DFT results

Compound & Space group & Method & V/N [A^3/atom] & observed \\
\hline
GdAg2 & I4/mmm & DFT-PBE & 22.4 & volume = 21.84 Å³/atom (diffraction) \\